Computed values

LuPo in Fm-3m by PET-MAD-S 1.6 (machine-learned potential) => atomic volume 29.9 Å^3/atom; vs expt.: volume 29.20 Å³/atom (diffraction)
Th2PAsO in P2/m by SevenNet-l3i5 (machine-learned potential) => atomic volume 23.5 Å^3/atom
Sc2In3GaN6 in C2/m by PET-OMAD-S (machine-learned potential) => atomic volume 11.6 Å^3/atom
Mg2SeI2 in R-3m by rev-vdW-DF2 => atomic volume 28.2 Å^3/atom
Co2Al3 in R-3m by MACE-MPA-0 (machine-learned potential) => atomic volume 13.0 Å^3/atom
AuIn2 in Fm-3m by DFT (r2SCAN) => atomic volume 23.6 Å^3/atom; vs expt.: volume 22.91 Å³/atom (diffraction)
3R-MoS2 by r2SCAN+rVV10 => atomic volume 18.0 Å^3/atom; vs expt.: volume 17.61 Å³/atom (diffraction)
Hf3TiO8 in Immm by SevenNet-l3i5 (machine-learned potential) => atomic volume 12.2 Å^3/atom
LuWO4 in C2/c by DFT (r2SCAN) => atomic volume 11.8 Å^3/atom
Ta2Co3Au2 in R-3m by BEEF-vdW => atomic volume 15.4 Å^3/atom
Ba2MgAu6Si in R-3m by DFT (r2SCAN) => atomic volume 24.5 Å^3/atom
Re3Fe3AlGa in Fmmm by DFT (PBEsol) => atomic volume 13.1 Å^3/atom
Rb3LuSc2Po6 in C2/m by LC-ωPBE => atomic volume 36.5 Å^3/atom
SrAs2S4 in P1 by rSCAN => atomic volume 26.3 Å^3/atom
Sc4Sb3AsO12 in R3m by MACE-MPA-0+D3(BJ) (machine-learned potential) => atomic volume 14.9 Å^3/atom
InSbSe in Cm by HSE06+D3 => atomic volume 34.1 Å^3/atom
Li4OBrCl in Cmcm by PBEsol+D3 => atomic volume 13.6 Å^3/atom
Y5RhPd4 in P4/mmm by DFT (r2SCAN) => atomic volume 21.1 Å^3/atom
In3Al2Sb5 in I-4m2 by DFT (r2SCAN) => atomic volume 32.8 Å^3/atom
HfZr2Ru3 in P-3m1 by PET-MAD-S 1.6 (machine-learned potential) => atomic volume 17.4 Å^3/atom
Sr3Pb2Nb4O15 in P3m1 by DFT (PBEsol) => atomic volume 13.2 Å^3/atom
ZnGaNS in Pmc2_1 by vdW-DF-cx => atomic volume 15.4 Å^3/atom
AgPd3Au2Sn8 in Pm by DFT (r2SCAN) => atomic volume 22.5 Å^3/atom
SrN in C2/m by DFT (PBEsol) => atomic volume 20.7 Å^3/atom